KClF6 [R-3], +2.25% uniaxial strain along [11-20]
functional: r²SCAN+D3(BJ)
energy relative to the unstrained cell: 0.682 meV/atom
uniaxial stress, positive in tension: 0.687 GPa

wurtzite BAs [P63mc], +1% biaxial strain in the (10-10) plane
functional: GFN1-xTB (tight binding)
volume: 13.3 Å³/atom
measured: unstrained BAs (F-43m): volume = 13.63 Å³/atom (diffraction)

2H-SnS2 [P-3m1], +0.75% shear strain between [1-100] and [0001]
functional: r²SCAN+D3(BJ)
remark: doubtful: the differences between the cells may be largely numerical noise or rounding
lattice thermal conductivity along the c axis at 300 K: 2.173 W/(m K)
measured: SnS2 (P-3m1): thermal conductivity = 3.45 W/(m K) (nanostructure, 16 nm, in the basal plane, 295 K, microfabricated thermoelectric measurement platform)

Ta3GaC [Cmcm]
functional: DFT (PBEsol)
lowest optical phonon at the zone centre (negative if imaginary): 90.95 cm⁻¹